Calculated properties

Within rev-vdW-DF2, WV₂S₂Se₄ in P3m1 (+4.5% shear strain between [11-20] and [1-100]) is found to have a magnetic moment of 0.19 μB per atom.
Mo4Cu3 in Fmmm (+2.4% uniaxial strain along [001]) was studied in r²SCAN, where its atomic volume equals 14.0 Å3/atom.
CoIr₅Si₃ in I4̄m2 was studied in GGA-PBEsol (remark: doubtful), where its spin polarisation near the Fermi level equals -13.91 % and its largest atomic spin magnetic moment equals 0.362 μ_B.
IrPt₂Cu₃ in Pmmm (on the lattice of CoPt2Cu3) was studied in GGA-PBEsol, where its average nearest-neighbor distance ⟨d_NN⟩ equals 2.503 Å and its avg. NN distance at the Ir site (12 neighbors) equals 2.673 Å.
Within rVV10, C₆H₈N₂O₂ in P2₁/c is found to have an atomic volume of 8.5 Å3/atom. Experimentally, it has a volume of 8.64 Å³/atom (173 K, diffraction).
Within MACE-MPA-0 (machine-learned potential), HfTiFe₃As₂ in R3m is found to have a ΔH_f of -0.46 eV/atom.
ordered AlP₀.₅As₀.₅ in Pmn2₁ was studied in vdW-DF-cx (remark: doubtful: it includes the strain energy of another functional's geometry), where its ΔH_f equals -0.54 eV/atom.
AgAsSeS in R3m was studied in PET-OMAD-S (machine-learned potential), where its atomic volume equals 19.4 Å3/atom.
CS₂ in Cmce (at 2 GPa) was studied in r²SCAN+D3(BJ), where its absorption edge at α = 10 μm⁻¹ equals 3.040 eV, its power reflection coefficient at 589 nm equals 21.36 %, its n(589 nm) equals 2.719, its k at 589 nm equals 0.000, its n(193 nm) equals 1.246 and its k at 193 nm equals 0.161.
Ga6TeSe2S3 in P3m1 (+1.5% uniaxial strain along [1-100]) was studied in HSE06+D3, where its calculated VBM–CBM gap equals 0.76 eV.
Ru₇Ni₃ in C2/m was studied in GAM, where its calculated VBM–CBM gap equals 0.00 eV.
In₂MnZnF₆ in Fm3̄m was studied in GGA-PBEsol, where its atomic volume equals 14.4 Å3/atom.
Within DD-PBE0, Ba3ZnTaNbO9 in P3m1 (on the lattice of Sr3ZnTaNbO9) is found to have a calculated VBM–CBM gap of 4.99 eV.
Within rev-vdW-DF2, SbSeCl in P63mc is found to have a bulk modulus B_0 of 25 GPa.
NiPtAg12 in P-1 was studied in PET-OMat-S (machine-learned potential), where its polycrystalline shear modulus in the Voigt-Reuss-Hill approximation equals 26.89 GPa, its modulus of elasticity (Hill average) equals 74.05 GPa, its VRH Poisson's ratio equals 0.377, its polycrystalline longitudinal elastic wave velocity v_l equals 3.558 km/s, its shear sound speed (polycrystalline) equals 1.581 km/s and its Debye temperature from elastic wave velocities equals 206.3 K.
Within r²SCAN, HfV₂C₂ in R3̄m is found to have a ΔH_f of -0.71 eV/atom.
CsAuSe₂ in P4/mbm (at 2 GPa) was studied in GW (G0W0 from r²SCAN), where its calculated direct band gap equals 2.514 eV.
Hf₂Ni₆B in Fm3̄m was studied in r²SCAN, where its near-Fermi-level density of states (DOS, window half-width ≈ 0.2 eV) equals 0.657 states/eV per atom.
ordered InCuHfSe₂.₅S₀.₅ in Pm was studied in r²SCAN, where its shortest Cu–X distance (X in the first shell) equals 2.290 Å and its longest Cu bond length in the first coordination shell equals 2.670 Å.
Within WC, PuMn₂ in Fd3̄m is found to have a near-Fermi-level density of states (DOS, window half-width ≈ 0.2 eV) of 2.847 states/eV per atom.
Within PBEsol+SOC, MnPd in P4/mmm (at 3 GPa) (remark: not the ground state) is found to have a largest atomic spin magnetic moment of 3.805 μ_B and a max. abs. orbital moment on a single atom of 0.029 μ_B. In experiments on MnPd (CuAuI type, P4/mmm) at ambient pressure, the ordered moment is 4.4 μB (for Mn, 298 K, neutron diffraction).
Within GGA-PBEsol, TaPd₂Cu in Fmmm (remark: doubtful: it relaxed to a cell whose proportions differ from the given one's by over 8%) is found to have a near-Fermi-level density of states (DOS, window half-width ≈ 0.4 eV) of 0.525 states/eV per atom.
Within GGA-PBEsol, Co₂RuSi₂ in R3m is found to have a ΔH_f of -0.42 eV/atom.
Within GGA-PBEsol, ScHfPd₄Si₂ in Amm2 is found to have a bulk modulus B_0 of 175 GPa.
Within r²SCAN, MgScNO in Pbcm is found to have a ρ of 3.341 g cm⁻³, an average nearest-neighbor distance ⟨d_NN⟩ of 2.052 Å, a cell length a of 7.314 Å, a b of 6.132 Å, a unit cell dimension c of 4.400 Å and an avg. NN distance at the Sc site (5 neighbors) of 2.156 Å.
Within GGA-PBEsol, Co₃CuMg₂ in P3m1 (at 4.5 GPa) is found to have an atomic volume of 12.3 Å3/atom.
Within HSE, Cu₂GeO₃ in Cm (remark: doubtful) is found to have a calculated VBM–CBM gap of 0.47 eV.
Within GGA-PBEsol, KYIn₂I₆ in R3 is found to have a calculated VBM–CBM gap of 2.17 eV.
TaMo in C2/m was studied in PET-OMAD-S (machine-learned potential), where its ΔH_f equals -0.15 eV/atom.
TiCr₅Al₂ in P4̄m2 was studied in GGA-PBEsol, where its atomic volume equals 12.4 Å3/atom.
Within SevenNet-0+D3(BJ) (machine-learned potential), Si3CS8 in C2 is found to have a bulk modulus B_0 of 21 GPa.
Sc₂FeIn in P4/mmm was studied in HSE (remark: doubtful: it includes the strain energy of another functional's geometry), where its ΔH_f equals -0.14 eV/atom.